Calculated properties

As measured, unstrained ZnGeN2 (beta-NaFeO2-type orthorhombic, Pna21) has a band gap of 3.4 eV (powder, UV-vis diffuse reflectance). With PBE+D3(BJ), we obtain for β-NaFeO2-type ZnGeN₂ (+1.5% [001]/[010] shear strain) a theoretical bandgap of 1.85 eV.
With PBE, we obtain for a 2D sheet of NbW₃S₈ (uniaxial ε = +1.2% along the shortest lattice translation) a theoretical bandgap of 0.00 eV.
When AlN (wurtzite, P63mc) is measured, the band gap is 6.2 eV (298 K). Calculations on AlN in #225 with LDA yield a theoretical bandgap of 4.60 eV.
With PBE, we obtain for a 2D sheet of SnSe a theoretical bandgap of 0.75 eV.
As measured, BaTiO3 (P4mm) has a band gap of 3.55 eV (polycrystal, optical band gap). Calculations on tetragonal BaTiO₃ with PBE+U yield a theoretical bandgap of 2.35 eV.
With optB88-vdW, we obtain for Pb₃ZrTi₂O₉ in #6 (under biaxial strain of +0.75% in the (001) plane) a theoretical bandgap of 2.08 eV.
Calculations on PtPb in #194 with PBEsol yield a theoretical bandgap of 0.00 eV.
With GW (G0W0@PBE), we obtain for RbAu₃Se₂ in #164 a theoretical bandgap of 2.36 eV.